First-principles data

DD-r²SCANH with spin-orbit coupling run on ordered BeGeAs₀.₅P₁.₅ in #5 finished: computed electronic band gap = 1.5 eV
DFT-HSE06 run on Pr₃NbO₄Br₆ in #176 (remark: 4f levels left out) finished: computed electronic band gap = 3.5 eV
r²SCAN+rVV10 run on Ti3CBi in Pm-3m finished: computed electronic band gap = 0.0 eV
rev-vdW-DF2 run on 1T'-tantalum ditelluride in #12 finished: computed electronic band gap = 0.0 eV [measured: band gap 0 eV (metallic, no gap)]
vdW-DF-cx run on HfTa₂Te₆ in #12 finished: computed electronic band gap = 0.0 eV
DD-r²SCANH with spin-orbit coupling run on paraelectric lithium niobate finished: computed electronic band gap = 4.4 eV [measured: LiNbO3 (trigonal, R3c): band gap 4.0 eV]
DFT-r2SCAN run on Au₂Ge in #60 finished: computed electronic band gap = 0.0 eV
DFT-HSE06 run on Hg₃Cd₈OsTe₁₂ in #1 finished: computed electronic band gap = 0.6 eV
DFT-HSE06 run on Pr2Pa2O7 in Fd-3m (remark: 4f levels left out) finished: computed electronic band gap = 1.0 eV
G0W0 with spin-orbit coupling run on Hg2GeSe4 in I-4 finished: computed electronic band gap = 1.2 eV [measured: optical gap 1.17 eV (at an unstated temperature, by diffuse reflectance)]
DD-r²SCANH with spin-orbit coupling run on chalcopyrite cadmium germanium phosphide in #122 finished: computed electronic band gap = 1.8 eV [measured: band gap 1.72 eV (chalcopyrite, 300 K, direct, undoped)]
DFT-HSE06 run on Ag2CdGeS4 in Pna21 finished: computed electronic band gap = 2.0 eV [measured: optical gap 2.32 eV (at an unstated temperature, by diffuse reflectance spectroscopy)]
DFT-HSE06 run on In24V7PO56 in Fmm2 finished: computed electronic band gap = 2.8 eV
DFT-r2SCAN run on LiInS2 in P3m1 finished: computed electronic band gap = 2.7 eV [measured: LiInS2 (orthorhombic, Pna21): band gap 3.57 eV (direct)]
DFT-r2SCAN run on Y2Rh2Si in C2/c finished: computed electronic band gap = 0.0 eV
DFT-r2SCAN run on Co₈Pt in #139 finished: computed electronic band gap = 0.0 eV